compound  space group  case  functional  remark  result  observed
gamma-MoC  P-6m2, No. 187  (11-20) surface, slab thickness = 4.4 Å  DFT (PBE)  -  mean distance to the nearest neighbour 2.075 Å; distance between the film's outermost nuclei 2.687 Å; shortest distance between two atoms 2.035 Å  -
Cr2SbTe  P-6m2, No. 187  -  DFT (LDA)  -  density of states within about 0.2 eV of the Fermi level 0.688 states/eV per atom; mean Fermi velocity 3.700 10⁵ m/s; spin polarisation near the Fermi level 26.14 %; largest spin moment on one atom 2.780 μB  -
GaAlNP  P3m1  Pb substituting for Ga (next to 4 N), 25% Pb  DFT (PBEsol)  -  lattice constant a 3.497 Å; lattice constant c 12.31 Å; mean distance from the doped site to its 4 nearest neighbours 2.474 Å; change in volume per atom 7.209 %  -
B-Ta2O5  -  (001) surface, slab thickness = 10.7 Å  DFT (r2SCAN)  -  mean distance to the nearest neighbour 1.863 Å; distance between the film's outermost nuclei 11.87 Å; shortest distance between two atoms 1.736 Å  -
Si2CGe  Pmn21, No. 31  -  optB88-vdW  -  density of states within about 0.4 eV of the Fermi level 0.171 states/eV per atom  -
Mn2NiPtCl8  -  freestanding sheet  revPBE  not the ground state  largest spin moment on one atom 4.667 μB  -
PtNiAl2  I4/mmm, No. 139  neutral Ni-on-Al antisite (Ni_{Al}) (site 2 of 2), cell size N_atoms = 32  DFT (r2SCAN)  -  mean outward shift of the defect site's first shell of neighbours -0.012 Å; largest shift of a host atom 0.047 Å  -
AlGaAs2  Cm  (010) surface, 9.9 Å film  PW91  -  ionization potential 5.32 eV  -
PtS  P42/mmc  -  DFT (PBE)  -  volume 19.0 Å³ per atom  volume 18.36 Å³/atom (diffraction)
In4TeSeS2  Pm, No. 6  freestanding sheet, 1-layer-thick film  rev-vdW-DF2  -  formation energy -0.42 eV per atom  -
SiGe  Pmma  neutral Ge-on-Si antisite, 32-atom cell, Ge-rich  revPBE  doubtful: it includes the strain energy of another functional's geometry  formation energy 0.08 eV  -
NaI  Fm-3m  (110) surface, 11.3 Å film  DFT (PBEsol)  -  electron affinity 2.39 eV  NaI (Fm-3m): electron affinity 1.5 eV